First-principles data

r2SCANh gives AgCl5Li4 in I4/mmm, No. 139 a theoretical band gap of 3.17 eV.

HSE06 hybrid DFT gives an ultrathin sheet of SbSeTe2Y a theoretical band gap of 1.59 eV.

HSE03 predicts that an ultrathin sheet of Bi2InSbTe6 has a theoretical band gap of 0.66 eV.

rev-vdW-DF2 gives Pb4SeSnTe4 in P4mm, No. 99 a theoretical band gap of 0.00 eV.

TPSS gives ordered AlSb0.25As0.75 in P-43m, No. 215 a theoretical band gap of 0.83 eV.

PBE0@PBE predicts that InGa4AlN6 in P3m1 (-1% uniaxial strain along [0001]) has a theoretical band gap of 2.96 eV.

DFT (PBE) gives Nb2O8TiW in Pm, No. 6 ((001) in-plane biaxial strain of +1.6%, no out-of-plane cell relaxation) a theoretical band gap of 0.00 eV.

rev-vdW-DF2 gives Al6NbTi in C2/m, No. 12 (-2% (100) biaxial strain) a theoretical band gap of 0.00 eV.

DFT (PBEsol) predicts that CMoNNb in P3m1, No. 156 (+1% uniaxial strain parallel to [0001]) has a theoretical band gap of 0.00 eV.

PBE+D3(BJ) predicts that beta-Sn3N4 in P63/m (remark: doubtful: so small a gap may close between the k-points) has a theoretical band gap of 0.02 eV. Measurements on Sn3N4 (Fd-3m) find a band gap of 1.6 eV (powder, soft X-ray absorption and emission spectroscopy).

GW (G0W0 from PBE) predicts that AuO6ScSn2 in Pmm2, No. 25 (pressure: 2.5 GPa) has a theoretical band gap of 1.76 eV.

HSE06 hybrid DFT gives ordered NbSe0.5Te1.5 in P3m1, No. 156 a theoretical band gap of 0.00 eV.

optB88-vdW gives PbH2GeO4 in I-42d (at 6 GPa) a theoretical band gap of 3.92 eV.

PW91 gives TiMoN2 in Cc a theoretical band gap of 0.00 eV.

HSE03 gives Ba2O6SnTi in Pmm2, No. 25 a theoretical band gap of 2.85 eV.

SCAN gives ordered SnS1.25Se0.75 in Cm, No. 8 (-1% (001) biaxial strain) a theoretical band gap of 0.74 eV. As measured, unstrained SnS1.25Se0.75 (alloy, P-3m1) has an optical gap of 1.71 eV (300 K, piezoreflectance).

PBE0@PBE predicts that La8N4O3Se3 in Pm has a theoretical band gap of 2.56 eV.

HSE06@PBE predicts that ordered Mg0.5Zn0.5Se in R3m, No. 160 (+1.5% uniaxial strain parallel to [11-20]) has a theoretical band gap of 2.57 eV.

DFT (PBE) predicts that Hg2AsI in R3m (+1.6% biaxial strain in the (0001) plane, other dimensions held) has a theoretical band gap of 0.00 eV.

DFT (PBE) predicts that BiFe2O6Ti in R3, No. 146 (+1.5% (0001) biaxial strain) has a theoretical band gap of 0.00 eV.

r2SCAN+D3(BJ) gives ordered Rb0.6Na0.4Br in I4/mmm, No. 139 (+1.5% (001) biaxial strain) a theoretical band gap of 4.55 eV.

optB88-vdW gives CN2Zr3 in C2/m, No. 12 a theoretical band gap of 0.00 eV.

DFT (PBE) gives BaO3Ti in Pm, No. 6 (+1.5% (001) biaxial strain) a theoretical band gap of 2.24 eV. Measurements on unstrained BaO3Ti (perovskite, P4mm) find a band gap of 3.22 eV.

GW (G0W0 from PBE) predicts that GaIn2N4Y in Pm, No. 6 (pressure: 6 GPa) has a theoretical band gap of 1.31 eV.